DFT results

1. TiSe2 (titanium diselenide) (space group P63mc): LDA (remark: without LO-TO splitting) highest Γ-point phonon frequency 324 1/cm
2. Nb1 Pt3 (space group Pm-3m): optPBE-vdW elastic stiffness c44 77.17 GPa, Poisson's ratio ν_H in the Hill approximation 0.365, polycrystalline longitudinal sound velocity 4.387 km s⁻¹, transverse sound velocity v_t of the polycrystalline aggregate 2.020 km s⁻¹, θ_D from the mean sound velocity 268.0 K
3. Mo (space group Fddd): SevenNet-0 (machine-learned potential) (remark: doubtful: it relaxed to a cell whose proportions differ from the given one's by over 8%) atomic volume 16.1 A^3/atom [experimental value: Mo (Im-3m): volume = 15.58 Å³/atom (diffraction)]
4. Nb1 Ru1 Ti2 (space group P4/mmm): r2SCAN ab-plane ρ × λ 7.079 10⁻¹⁶ Ω m², ρ_0λ along c 20.59 10⁻¹⁶ Ω m²
5. Ir1 Mo1 (space group Cmmm): PBEsol N(E) within ~0.2 eV of E_F 0.824 states/eV per atom, mean Fermi speed 4.017 10⁵ m/s
6. 2H-tin disulfide, -1.6% biaxial strain in the (10-10) plane: LDA (remark: without LO-TO splitting) highest Γ-point phonon frequency 340 1/cm [experimental value: unstrained SnS2 (P-3m1): highest zone-centre phonon = 339 cm⁻¹ (single crystal, room-temperature far-infrared reflectivity)]
7. orthorhombic Ag3Sn, -0.75% uniaxial strain along [010]: PET-MAD-S 1.6 (machine-learned potential) lowest optical phonon frequency at Γ (imaginary shown as negative) 54.71 1/cm
8. La1 Lu1 O6 Y2 (space group Pm), +1% uniaxial strain along [100]: PBEsol (remark: without LO-TO splitting) highest Γ-point phonon frequency 576 1/cm
9. Bi2 O4 Pb1 (space group R-3m): r2SCAN+rVV10 lowest optical phonon frequency at Γ (imaginary shown as negative) 36.10 1/cm
10. Ga3 N8 Sc5 (space group Pmmm), on the lattice of Sc5In3N8: HSE06 calculated min. direct gap 1.881 eV
11. Mg1 Pb4 Se5 (space group Immm): r2SCAN transverse sound velocity v_t of the polycrystalline aggregate 1.924 km s⁻¹, θ_D from the mean sound velocity 210.5 K
12. Bi1 Cd1 F6 Rb1 (space group P312): LDA atomic volume 19.2 A^3/atom
13. CaMgAu2Sn (space group I-4m2): WC calculated energy gap 0.00 eV
14. K1 Na1 S1 (space group P4/nmm): PET-OMAD-S (machine-learned potential) lowest optical phonon frequency at Γ (imaginary shown as negative) -80.45 1/cm
15. NbCu2 (space group P6/mmm), at 12 GPa: HSE06 lowest optical phonon frequency at Γ (imaginary shown as negative) 110.4 1/cm
16. Al1 N5 Sc2 Y2 (space group R3m): EV93 directional harmonic mean hole mass ⟨1/m_h*⟩⁻¹ 0.430 m_0